Q: What does HSEsol give for dysprosium gallium garnet (Dy3Ga5O12) (remark: 4f levels left out)?
A: The calculated minimum direct band gap is 5.37 eV.

Task: estimate the rev-vdW-DF2 result for YAG (YAG) (Ia-3d).
Answer: calculated minimum direct band gap 4.55 eV
In the lab, it shows a band gap of 8.0 eV.

Task: estimate the evGW0 result for triclinic TlInP2Se6 (P-1) (after r2SCAN+rVV10 structural relaxation).
Answer: calculated minimum direct band gap 2.71 eV

Q: What does r2SCAN+D3 give for tetragonal zinc bromide (ZnBr2) (I41/acd)?
A: The calculated minimum direct band gap is 3.82 eV.

Q: What does r2SCAN0 give for monoclinic Zn2MoO4(SeO3) (P21) (with r2SCAN cell and atomic positions)?
A: The calculated minimum direct band gap is 6.33 eV.

Task: estimate the TASK result for orthorhombic Ba2YGaTe5 (Cmc21) (after r2SCAN+rVV10 structural relaxation).
Answer: calculated minimum direct band gap 1.18 eV
As measured, Ba2YGaTe5 (Cmc21) has a band gap of 1.08 eV (powder, diffuse reflectance).

Q: What does QSGW give for chalcopyrite cadmium silicon arsenide (I-42d) (with r2SCAN cell and atomic positions)?
A: The calculated minimum direct band gap is 1.71 eV.
Experimentally, CdSiAs2 (I-42d) has a band gap of 1.55 eV.

Q: What does r2SCANh give for monoclinic K2EuSiSe5 (P21/c) (after r2SCAN+rVV10 structural relaxation)?
A: The calculated minimum direct band gap is 1.29 eV.
Experimentally, it has a band gap of 2.0 eV (monoclinic).

Task: estimate the G0W0@HSE06 result for monoclinic NaAsS2 (P21/c) (with r2SCAN cell and atomic positions).
Answer: calculated minimum direct band gap 2.74 eV
When it is measured, the band gap is 2.23 eV.

Q: What does evGW0 give for cubic sodium telluride (Na2Te) (Fm-3m) (after r2SCAN+rVV10 structural relaxation)?
A: The calculated minimum direct band gap is 4.24 eV.

Task: estimate the RPBE result for Na5Al3F14 (P4/mnc).
Answer: calculated minimum direct band gap 6.52 eV

Q: What does HLE17 give for cubic zinc chromite (ZnCr2O4) (Fd-3m) (structure optimized with r2SCAN+U)?
A: The calculated minimum direct band gap is 2.78 eV.